Crystal	Symmetry	System	experimental value	Method	Remark	Result
tetragonal Ba2Au7Bi	P-4m2	Pb_Bi defect, 1 of 4 replaced	-	r2SCAN	-	cell parameter a 4.551 angstrom; c-axis length 12.21 angstrom; ⟨d⟩ from the doped site to its 8 NNs 3.046 angstrom; per-atom volume change ΔV/V_0 0.040 %
orthorhombic Hf2TaNbGe2	Immm	(001) slab, film 7.3 angstroms in thickness	-	PBEsol+DMFT	-	computed band gap E_g 0.00 eV
inverse Heusler Mn2CoSb	-	neutral V_Sb defect, relative to the pure elements, supercell of 32 atoms	-	PET-OMat-S (machine-learned potential)	-	E_f 0.19 eV
hexagonal CsSnBi	P63mc	(10-10) slab, film 7.9 angstroms in thickness	-	PBEsol+D3(BJ)	-	work function 3.18 eV
tetragonal ZrGaAl2	P4/mmm	Hf_Zr defect, 1 of 8 replaced	-	PBEsol	-	DOS within ~0.4 eV of E_F 0.438 states/eV per atom
tetragonal TiV4Mo3	P4/mmm	neutral Vac_Ti defect, supercell size: 32 atoms	-	r2SCAN+SOC	-	DOS within ~0.4 eV of E_F 1.163 states/eV per atom
TiPt9Pd2	P4/mmm	neutral Pt vacancy (site 1 of 4), 24-atom cell	-	r2SCAN+SOC	-	DOS within ~0.4 eV of E_F 1.012 states/eV per atom
cubic HfRhCuZn	F-43m	Nb_Hf defect, 1 of 8 replaced	-	PBEsol	-	substitutional energy 0.94 eV
orthorhombic tungsten diphosphide (WP2)	Cmc21	(100) slab, film 6.3 angstroms in thickness	bulk WP2 (Cmc21): band gap = 0 eV (a metal, no gap)	r2SCAN	-	computed band gap E_g 0.00 eV
tetragonal PH4I	P4/nmm	2D sheet, 3L	-	MACE-MPA-0+D3(BJ) (machine-learned potential)	-	cleavage energy E_cl 0.54 J m⁻²
monoclinic V5Ni	C2/m	Ta_V defect (site 1 of 3), 1 of 20 replaced	-	r2SCAN	-	DOS within ~0.4 eV of E_F 1.163 states/eV per atom
orthorhombic HfTi3C2N2	Pmmm	neutral V_Hf defect, supercell size: 32 atoms	-	r2SCAN	-	mean outward displacement of first-shell atoms from the defect site 0.041 angstrom; largest displacement of a host atom 0.094 angstrom
tetragonal Sc5Bi4Te	I4/m	neutral O_i defect, relative to the pure elements, supercell of 30 atoms	-	HSE06	doubtful: it includes the strain energy of another functional's geometry	E_f -2.89 eV
orthorhombic CoSeBr	Pmmn	-	-	r2SCAN	-	net spin moment 0.02 μB/atom
monoclinic SrPb2O2Cl2	C2/m	-	-	HSE06	-	m_e* 0.55 m_0
tetragonal LaCu3Ga4	P4/mmm	neutral V_Cu defect (5-fold site), relative to the pure elements, supercell of 32 atoms	-	PBEsol	-	E_f 0.89 eV
Rb2LiCrBr6	P-3m1	K substituting for Rb, 1 in 6	-	HSE06	-	computed largest E_g near the Fermi energy 3.045 eV; computed energy gap between occupied and unoccupied states 3.045 eV; total magnetic moment per cell 9 μ_B; largest atomic spin magnetic moment 3.029 μ_B
A15 niobium-tin	Pm-3n	Cd_Nb defect, 1 of 24 replaced	-	r2SCAN	-	cell parameter a 5.312 angstrom; ⟨d⟩ from the doped site to its 14 NNs 3.138 angstrom; per-atom volume change ΔV/V_0 0.423 %
monoclinic Ti4Si3Ge	P2/m	neutral V_Si defect (site 3 of 3), relative to the pure elements, supercell of 32 atoms	-	PET-OMat-S (machine-learned potential)	-	E_f 2.05 eV
La4Ag2As4SO	Cm	-	-	HSE06	-	mean O–neighbor distance (4 nearest neighbors) 2.651 angstrom; mean S–neighbor distance (4 nearest neighbors) 2.742 angstrom
tetragonal LiAg3I4	I-42m	neutral Li_i defect, supercell size: 32 atoms	-	PBEsol	-	computed largest E_g near the Fermi energy 1.748 eV; computed energy gap between occupied and unoccupied states 0.000 eV
monoclinic copper germanium telluride (Cu2GeTe3)	Cm	Ir_Ge defect, 1 of 5 replaced	-	r2SCAN	-	substitutional energy 0.67 eV
triclinic In4Ga3PAs6	P1	neutral As_Ga defect (site 3 of 3), relative to the pure elements, supercell of 28 atoms	-	r2SCAN	-	E_f 2.21 eV
tetragonal Ni4Cu5	I4/mmm	(110) slab, film 10.5 angstroms in thickness	-	MEAM (force field)	-	specific surface energy 1.68 J m⁻²
orthorhombic P4N6O	Pnnm	Ge_P defect (next to 4 N), 1 of 16 replaced	-	PBEsol	-	substitutional energy 3.40 eV
TiIr2RhAl4	R-3m	(11-20) surface, 6.4 Å film	-	HISS	not the ground state	work function 4.89 eV
tetragonal ScHf4Rh5	P4/mmm	(101) slab, film 12.6 angstroms in thickness	-	PBEsol	-	specific surface energy 2.36 J m⁻²
MgPb2SnTe4	P2/m	-	-	r2SCAN	-	cell parameter a 7.758 angstrom; cell parameter along the b axis 4.487 angstrom; c-axis length 7.817 angstrom
MnFe2Pt	I4/mmm	(100) surface, 3.6 Å film	-	HSE12s	not the ground state	DOS within ~0.2 eV of E_F 0.364 states/eV per atom; spin polarization ratio near the Fermi energy -8.08 %; largest atomic spin magnetic moment 4.441 μ_B
NaCd4P3	R-3m	(11-20) surface, 10.8 Å film	-	r2SCAN	-	mean nearest-neighbour distance 2.624 angstrom; distance between the top and bottom atomic planes of the slab 9.255 angstrom; separation of the closest pair of atoms 2.485 angstrom
monoclinic WNbV2C3	Cm	-	-	r2SCAN	-	average volume per atom 10.8 Å³ per atom
La3GaSi	P21/m	(100) surface, 13.7 Å film	-	r2SCAN	doubtful: it includes the strain energy of another functional's geometry	specific surface energy 1.03 J m⁻²